Calculated properties

cubic Cd4As2Br3 (#205) | PBE | formation energy: -0.52 eV per atom
La2ZrS5 (Pnma) | revPBE | lattice constant a: 11.745 Å | lattice constant b: 8.231 Å | lattice constant c: 7.516 Å; vs lab value: a = 11.478, b = 8.201, c = 7.38 Å (100 K, diffraction, on the paper's own axes)
monoclinic CuMnO2 (#12) | PBE0 | formation energy: -1.43 eV per atom
rhombohedral CuSiO3·H2O (#148) | RPBE (remark: in its own antiferromagnetic order) | magnetic moment: 0.00 μB per atom
cubic calcium titanium oxide (#221) | HSE06 | lattice constant a: 3.841 Å; vs lab value: a = 3.897 Å (cubic perovskite, high-temperature phase, above about 1400 C)
chalcopyrite AGS | r²SCAN | volume: 21.5 Å³ per atom; vs lab value: volume = 21.15 Å³/atom (diffraction)
diopside (CaMgSi2O6) (C2/c) | PBEsol | calculated least direct gap: 5.07 eV
SrB6 (Pm-3m) | HSE06 | formation energy: -0.48 eV per atom; vs lab value: formation enthalpy = -50.4 kcal/mol (298 K)
monoclinic YCd4O(BO3)3 (#8) | PBE | volume: 12.3 Å³ per atom; vs lab value: volume = 11.94 Å³/atom (293 K, diffraction)
orthorhombic cesium lead tribromide, on the r2SCAN+rVV10 structure | r²SCAN0 | calculated band gap: 3.53 eV
orthorhombic Cs2MgSn3Se8 (#19), on the r2SCAN+rVV10 structure | B3LYP (remark: it relaxed far from the starting structure) | calculated band gap: 2.45 eV; vs lab value: band gap = 1.92 eV (orthorhombic)
chalcopyrite silver indium telluride | r²SCANh | calculated least direct gap: 1.07 eV; vs lab value: smallest direct gap = 1.12 eV (300 K, absorption)